Computed values

Formula & Symmetry & Case & Method & Remark & Result & experiment \\
\hline
AgHF2 & R-3m & (11-20) slab, 3.7 Å thick & HSE06@PBE & - & ionization potential 8.00 eV & - \\
Li4Mg4As3P & P-43m & - & MACE-MPA-0 (machine-learned potential) & - & shear modulus (Hill average) 34.81 GPa; Young's modulus (Hill average) 86.64 GPa; highest zone-centre vibration of the computed cell 368.2 cm⁻¹; energy of mixing from LiMgP and LiMgAs in the F-43m structure 7.789 meV/atom; Poisson's ratio (Hill average) 0.244; longitudinal speed of sound in a polycrystal 6.175 km/s & - \\
sudovikovite (PtSe2) & - & neutral Se-on-Pt antisite (Se_Pt), +1.5% biaxial strain in the (0001) plane, 27-atom supercell & PBE+D3(BJ) & doubtful: the average over energy may be far from the value at the Fermi level itself, and can even change the other way & density of states within about 0.4 eV of the Fermi level 0.352 states/eV per atom & - \\
SnSiS2Se2 & C2 & - & DFT-PBE & doubtful: it includes the strain energy of another functional's geometry & formation energy -0.43 eV per atom & - \\
Sb2Se3 & Pnma & atomically thin sheet, 2-layer & PBEsol+D3(BJ) & - & electron affinity 4.28 eV & Sb2Se3 (Pnma): electron affinity 4.15 eV \\
C54-TiSi2 & - & - & MACE-MPA-0 (machine-learned potential) & - & volume 14.0 Å³ per atom & volume 14.14 Å³/atom (diffraction) \\
NbP & I41md & (110) slab, 4.7 Å thick & DFT-PBEsol & - & surface energy 2.30 J/m² & - \\
IrRu & C2/m & - & DFT-PBEsol & - & density 17.78 g/cm³; mean distance to the nearest neighbour 2.657 Å; lattice constant a 9.797 Å; lattice constant b 2.708 Å; lattice constant c 4.697 Å; β of the conventional cell 118.4 ° & - \\
GaAlSe3 & Cm & (010) slab, 5.7 Å thick & HSE06@PBE & - & computed band gap 1.84 eV & - \\
cubic SrTiO3 & Pm-3m & neutral Sr vacancy (V_Sr), 35-atom supercell & DFT-PBE & - & mean outward shift of the defect site's first shell of neighbours 0.074 Å; largest shift of a host atom 0.086 Å & - \\
B2 FeAl & - & - & DFT-PBEsol & doubtful: it includes the strain energy of another functional's geometry & formation energy -0.31 eV per atom & formation enthalpy -50 kJ/mol (thermochemical measurement) \\
CsBe2BO3F2 & R32 & neutral Cs interstitial, 36-atom cell & HSE06@PBE & - & computed widest gap near the Fermi level 5.022 eV; computed gap between filled and empty levels 2.459 eV; net spin moment of the cell 1 μB; largest spin moment on one atom 0.109 μB & undoped CsBe2BO3F2 (R32): optical gap 8.23 eV (UV absorption edge) \\